Simulation summary

TlGaBi2 (P-4m2, no. 115)
functional: PBEsol
density: 10.35 g/cm³
mean distance to the nearest neighbour: 3.231 Å
lattice constant a: 4.784 Å
lattice constant c: 4.850 Å
mean distance from the Tl site to its 12 nearest neighbours: 3.401 Å

BiInSb4Te9, 2D sheet, +0.8% biaxial strain in its plane
functional: PBE
mean electron effective mass: 0.56 electron masses

La5Sn3 (P63/mcm), +3% biaxial strain in the (10-10) plane, other dimensions held
functional: PBEsol
mean distance to the nearest neighbour: 3.300 Å
shortest distance from Sn to its first shell of neighbours: 3.243 Å
longest distance from Sn to its first shell of neighbours: 4.129 Å

TiNbCu2 (Pmm2, no. 25), on the lattice of TiVCu2
functional: PBE
density of states within about 0.2 eV of the Fermi level: 0.663 states/eV per atom
mean Fermi velocity: 4.213 10⁵ m/s

GeC5Si2 (Cm), -1% uniaxial strain along [100]
functional: PBE
energy relative to the unstrained cell: 1.756 meV/atom
uniaxial stress, positive in tension: -5.747 GPa

ZrW3O8 (P1, no. 1)
functional: PBEsol
density: 10.17 g/cm³
mean distance to the nearest neighbour: 2.029 Å
lattice constant a: 4.750 Å
lattice constant b: 4.942 Å
lattice constant c: 5.527 Å
mean distance from the W site to its 7 nearest neighbours: 2.071 Å

InGa2AlO6 (Cm), +2% biaxial strain in the (010) plane
functional: PBE
remark: doubtful
hole mass (harmonic mean over directions): 4.687 m_e

PbHgSe2, 2D sheet, +1.5% biaxial strain in its plane
functional: PBEsol
lowest optical phonon at the zone centre (negative if imaginary): 10.51 cm⁻¹

NbPt3 (Pm-3m)
functional: LDA
elastic constant C44: 104.3 GPa
Poisson's ratio (Hill average): 0.355
longitudinal speed of sound in a polycrystal: 4.760 km/s
transverse speed of sound in a polycrystal: 2.254 km/s
elastic Debye temperature: 305.2 K

InAlSb2 (R3m, no. 160), +4.5% shear strain between [1-100] and [0001]
functional: HSE06@PBE
calculated band gap: 0.65 eV

MnFe2Ni9 (Cmmm, no. 65), -1.5% biaxial strain in the (001) plane, other dimensions held
functional: PBEsol
density of states within about 0.4 eV of the Fermi level: 0.837 states/eV per atom
spin polarisation near the Fermi level: -30.54 %
largest spin moment on one atom: 3.158 μB
mean in-plane stress, positive in tension: -7.724 GPa

rocksalt tantalum carbide (Fm-3m, no. 225)
functional: PBE
density of states within about 0.2 eV of the Fermi level: 0.308 states/eV per atom
mean Fermi velocity: 9.820 10⁵ m/s
Drude plasma energy (mean over directions): 8.284 eV
resistivity times mean free path, ρλ (mean over directions): 6.971 10⁻¹⁶ Ω m²
experimental value: plasma energy = 7.9 eV (fit to optical phase data)

hexagonal boron nitride, +3.6% uniaxial strain along [1-100], other dimensions held
functional: GFN1-xTB (tight binding)
calculated band gap: 3.21 eV
experimental value: unstrained BN (hexagonal (h-BN), P63/mmc): band gap = 5.8 eV (reflection)

SiGe5 (I-4m2, no. 119), at 1.5 GPa
functional: Tersoff (force field)
remark: without LO-TO splitting
highest zone-center phonon frequency: 443 cm⁻¹

CuInSiO4 (I212121, no. 24)
functional: r2SCAN
longest distance from Si to its first shell of neighbours: 1.645 Å

VSnPtSe6 (P3m1)
functional: rev-vdW-DF2
net magnetic moment: 0.14 μB per atom

In2ScAlN4 (R3m, no. 160), -0.5% biaxial strain in the (0001) plane
functional: SevenNet-0 (machine-learned potential)
energy relative to the unstrained cell: 0.678 meV/atom
mean in-plane stress, positive in tension: -1.870 GPa

MnFeAs (P-62m, no. 189)
functional: PBE
lattice constant a: 6.385 Å
lattice constant c: 3.342 Å
density: 7.840 g/cm³
mean distance to the nearest neighbour: 2.432 Å
shortest distance from As to its first shell of neighbours: 2.358 Å
longest distance from As to its first shell of neighbours: 2.568 Å
experimental value: a = 6.263, c = 3.544 Å (diffraction)

HfGe2TiO8 (C2/m, no. 12), -1% biaxial strain in the (010) plane
functional: PET-OMat-S (machine-learned potential)
volume: 10.6 Å³ per atom

Cu2PI (R-3m, no. 166)
functional: AM05
density of states within about 0.2 eV of the Fermi level: 0.530 states/eV per atom
mean Fermi velocity: 6.566 10⁵ m/s

hcp titanium
functional: GFN1-xTB (tight binding)
volume: 18.3 Å³ per atom
experimental value: volume = 17.64 Å³/atom (diffraction)

cubic MgPb2TeO6, +1% biaxial strain in the (001) plane
functional: CHGNet 0.3.0 (machine-learned potential)
energy relative to the unstrained cell: 1.270 meV/atom
mean in-plane stress, positive in tension: 1.549 GPa

Ba3AsPO8 (R3m, no. 160), +4.5% uniaxial strain along [0001], other dimensions held
functional: PBE
mean electron effective mass: 0.49 electron masses

Cd5S2SeTe2 (R3m, no. 160)
functional: Stillinger-Weber (force field)
bulk modulus: 49 GPa

MoSeTe, 2D sheet
functional: PBE
remark: doubtful
electron affinity: 4.22 eV

InAl5N6 (Cm), -1.2% biaxial strain in the (100) plane
functional: PBEsol
remark: doubtful
hole mass (harmonic mean over directions): 0.956 m_e

Hf7CN6 (R-3m, no. 166), +2% biaxial strain in the (0001) plane, other dimensions held
functional: PBEsol
density of states within about 0.4 eV of the Fermi level: 0.292 states/eV per atom
energy relative to the unstrained cell: 17.79 meV/atom
mean in-plane stress, positive in tension: 12.07 GPa

CaMn2Pb2 (I4/mmm), spins alternating (110) planes
functional: LDA (VWN)
net magnetic moment: 0.00 μB per atom

Pb2SnI6 (P3m1, no. 156), +4.5% biaxial strain in the (0001) plane, other dimensions held
functional: PBE0@PBE
calculated band gap: 3.23 eV

HfZrBr4Cl4 (P2, no. 3), +3% uniaxial strain along [100]
functional: CHGNet 0.3.0+D3(BJ) (machine-learned potential)
volume: 28.6 Å³ per atom

zinc-blende CdTe (F-43m)
functional: PBE0
calculated smallest direct gap: 1.968 eV
experimental value: band gap = 1.43 eV (zincblende, 298 K)

TiO2 (titanium dioxide) (P42/nmc, no. 137), on the lattice of HfO2
functional: PBE
calculated band gap: 1.81 eV
experimental value: unstrained TiO2 (phase not stated): band gap = 3.0 eV (298 K)